Computed values

r²SCAN gives As$_{2}$CeO$_{6}$Rb$_{2}$ in P$\bar{3}$m1 a mean atomic volume of 20.8 A^3/atom. r²SCAN gives La2Fe25P12 in Pbam a mean atomic volume of 12.5 A^3/atom. Experiment gives it a volume of 12.48 Å³/atom (diffraction). r2SCAN+rVV10 gives SSr$_{3}$Te$_{2}$ in P$\bar{3}$m1 a mean atomic volume of 33.5 A^3/atom. r²SCAN gives BaCu$_{2}$Ge$_{2}$La in P$\bar{3}$m1 a mean atomic volume of 24.1 A^3/atom.